{"formula": "alpha-Nb₂C", "sg": "Pnma, No. 62", "xc": "PET-MAD (a learned potential that was trained on r²SCAN), at its own relaxed structure and not DFT's", "mean atomic volume [Å³/atom]": 14.1}
{"formula": "orthorhombic CrB", "xc": "r²SCAN0", "mean atomic volume [Å³/atom]": 9.8, "lab value": "volume 8.55 Å³/atom (diffraction)"}
{"formula": "Co₃Sn₂S₂", "sg": "R3̄m, No. 166", "xc": "PBE+U", "mean atomic volume [Å³/atom]": 16.9, "lab value": "volume 15.54 Å³/atom (diffraction)"}
{"formula": "Ba₂YInSe₅", "sg": "Cmc2₁, No. 36", "xc": "PBE+D3", "mean atomic volume [Å³/atom]": 29.2, "lab value": "volume 29.37 Å³/atom (153 K, diffraction)"}
{"formula": "LaCu₂", "sg": "P6/mmm, No. 191", "xc": "r²SCAN+D4", "mean atomic volume [Å³/atom]": 20.4, "lab value": "volume 20.81 Å³/atom (diffraction)"}
{"formula": "BaMn₂As₂", "sg": "I4/mmm, No. 139", "xc": "revPBE+D3", "mean atomic volume [Å³/atom]": 21.2}
{"formula": "CuSiO₃·H₂O dioptase", "xc": "vdW-DF2", "mean atomic volume [Å³/atom]": 10.7, "lab value": "volume 9.99 Å³/atom (diffraction)"}
{"formula": "pyrochlore Sn₂Ta₂O₇", "xc": "revPBE+D3", "mean atomic volume [Å³/atom]": 13.8, "lab value": "volume 13.08 Å³/atom (diffraction)"}
{"formula": "Cs₂Hg₆S₇", "sg": "P4₂nm, No. 102", "xc": "revPBE+D3", "mean atomic volume [Å³/atom]": 27.5, "lab value": "volume 27.62 Å³/atom (215 K, diffraction)"}
{"formula": "Ni₃P", "sg": "I4̄, No. 82", "xc": "r²SCAN, at 300 K with vibrations", "mean atomic volume [Å³/atom]": 10.8, "lab value": "volume 10.98 Å³/atom (diffraction)"}
{"formula": "Heusler Ni₂NbGa", "xc": "PBEsol", "mean atomic volume [Å³/atom]": 12.9}
{"formula": "cubic Rb₂TeBr₆", "xc": "optB86b-vdW", "mean atomic volume [Å³/atom]": 34.3}